Simulation summary

[DFT (r2SCAN)] Sr15Mg16Si16 (space group I4mm, #107): volume per atom = 26.2 Å³ per atom
[DFT (r2SCAN)] Sm2Te3 (samarium(III) telluride) (space group Pnma, #62): volume per atom = 32.0 Å³ per atom
[r2SCAN+rVV10] As4S4 (tetraarsenic tetrasulfide) (space group C2/c, #15): volume per atom = 25.1 Å³ per atom [experimental value: volume = 25.21 Å³/atom (diffraction)]
[DFT (r2SCAN)] TlMgF3 (space group R-3m): volume per atom = 14.4 Å³ per atom
[DFT (r2SCAN)] Hf3Zr2N4 (space group C2/m, #12): volume per atom = 13.1 Å³ per atom
[r2SCAN+rVV10] Ni11Ge3S2 (space group I4/mmm, #139): volume per atom = 12.2 Å³ per atom
[r2SCAN+rVV10] RbKSe2 (space group P-62m): volume per atom = 36.1 Å³ per atom
[DFT (r2SCAN)] Cs2Pd3Se4 (space group Fmmm, #69): volume per atom = 29.6 Å³ per atom
[DFT (r2SCAN)] Y2HfN3 (space group C2/m): volume per atom = 13.4 Å³ per atom
[DFT (r2SCAN)] TaNb4S4 (space group Cm), no spin: volume per atom = 17.2 Å³ per atom
[DFT (r2SCAN)] Sm3SbO7 (space group Cmcm, #63): volume per atom = 14.0 Å³ per atom
[DFT (r2SCAN)] RePt (space group P-6m2): volume per atom = 14.8 Å³ per atom